First-principles data

zinc-blende InP (space group F-43m), Sn substituting for In, 12.5% Sn by PBE => lattice constant a 5.998 Å, mean dopant–neighbour distance over the 4 closest atoms 2.620 Å, volume change per atom 1.989 %
MgAgAs-type YAuPb by PBEsol => lattice constant a 6.731 Å, volumetric mass density 10.74 g cm⁻³, mean nearest-neighbour distance 2.915 Å, shortest interatomic distance 2.915 Å; vs experiment: a = 6.729 Å (quoted from the structure study of Marazza et al.)
W4SeS7 (space group R3m) by PBE+D3(BJ) => lattice constant a 6.343 Å, c-axis length 18.29 Å, volumetric mass density 8.117 g cm⁻³, mean nearest-neighbour distance 2.418 Å, avg. interlayer spacing 6.098 Å
NbWSe3Te (space group P3m1) by rVV10 => lattice constant a 3.477 Å, c-axis length 13.42 Å
tetragonal BaO2 (space group I4/mmm) by r2SCAN => lattice constant a 3.809 Å, c-axis length 6.858 Å, volumetric mass density 5.651 g cm⁻³, mean nearest-neighbour distance 1.889 Å, shortest interatomic distance 1.492 Å; vs experiment: a = 3.807, c = 6.83 Å, density 5.43 g/cm³ (tetragonal)
Sc3In2N5 (space group R-3m), substitutional sulfur on the nitrogen site (next to 3 In and 3 Sc), doped with 20% sulfur by PBEsol => lattice constant a 3.280 Å, c-axis length 41.52 Å, mean dopant–neighbour distance over the 6 closest atoms 2.630 Å, volume change per atom 10.45 %
HfZrSe2Te2 (space group P3m1), substitutional arsenic on the selenium site (next to 3 Hf), 1 of 8 replaced by r2SCAN+D3(BJ) => lattice constant a 3.861 Å, c-axis length 12.95 Å, mean dopant–neighbour distance over the 3 closest atoms 2.615 Å, volume change per atom -1.099 %
zinc blende cadmium sulfide (space group F-43m) by LDA => lattice constant a 5.773 Å, volumetric mass density 4.988 g cm⁻³, mean nearest-neighbour distance 2.500 Å, average distance from S to its 4 nearest neighbors 2.500 Å; vs experiment: a = 5.818 Å (β (cubic)), density 4.82 g/cm³ (cubic)
Pb2TiTaO6 (space group P4/mmm) by r2SCAN => lattice constant a 4.003 Å, c-axis length 8.027 Å
4H-silicon carbide, substitutional aluminum on the silicon site (site 1 of 2), 1 of 16 replaced by r2SCAN => lattice constant a 3.084 Å, c-axis length 10.13 Å, mean dopant–neighbour distance over the 4 closest atoms 1.973 Å, volume change per atom 1.036 %
Sc2Te3 (scandium(III) telluride) (space group R-3m) by PBE+D3(BJ) => lattice constant a 4.064 Å, c-axis length 29.84 Å, volumetric mass density 5.519 g cm⁻³, mean nearest-neighbour distance 2.860 Å, avg. interlayer spacing 9.945 Å; vs experiment: Sc2Te3 (hexagonal): density 5.29 g/cm³ (298 K)
MgZnO2, (110) film, about 8 Å thick ({100} on the underlying cubic axes) by PBEsol => lattice constant a 4.238 Å, cell length b 4.248 Å, mean nearest-neighbour distance 2.109 Å, geometric thickness (center to center of the outermost atoms) 6.488 Å